DFT results

| crystal | space group | system | functional | volume [Å³/atom] | experiment |
|---|---|---|---|---|---|
| FePd₃PtNi₃ | P-4m2 | - | PBEsol | 13 | - |
| Mg₂Zn₃O₅ | Imm2 | -1.5% biaxial strain in the (001) plane | rigid-ion Morse (force field) | 12 | - |
| WMo₃Ag₂Pt₂ | Pmm2 | - | PBE | 16 | - |
| LiCu4BiO4 | C2 | - | PBEsol | 13 | - |
| Pb3HfZr2O9 | P3m1 | - | PBEsol | 14 | - |
| AgBi₃ | Cmmm | - | PBEsol | 27 | - |
| B2 YZn | - | - | PBE | 23 | volume 22.56 Å³/atom (diffraction) |
| In₂Ga₂P₃As | R3m | +1% uniaxial strain along [0001] | PET-OMat-S (machine-learned potential) | 25 | - |
| Ag₅InBiO₆ | P312 | - | MACE-MPA-0 (machine-learned potential) | 15 | - |
| bcc elemental tantalum | - | - | PET-OMat-S (machine-learned potential) | 18 | volume 18.06 Å³/atom (diffraction) |
| Ti₈C₅ | R-3m | -2.4% biaxial strain in the (0001) plane | PET-OMat-S (machine-learned potential) | 12 | - |
| rock salt strontium monoxide | - | - | r²SCAN+D3(BJ) | 17 | volume 17.19 Å³/atom (298 K, diffraction) |
| NbW₂Mo | Pm | +0.75% uniaxial strain along [100] | r2SCAN | 16 | - |
| TiWCP | P-6m2 | -0.5% uniaxial strain along [0001] | PBE | 13 | - |
| NbZrN₂ | P-6m2 | - | r2SCAN | 12 | - |
| sodium zinc orthosilicate (Na₂ZnSiO₄) | Pc | -2.4% biaxial strain in the (001) plane | r2SCAN | 12 | unstrained Na2ZnSiO4 (Pc): volume 12.51 Å³/atom (diffraction) |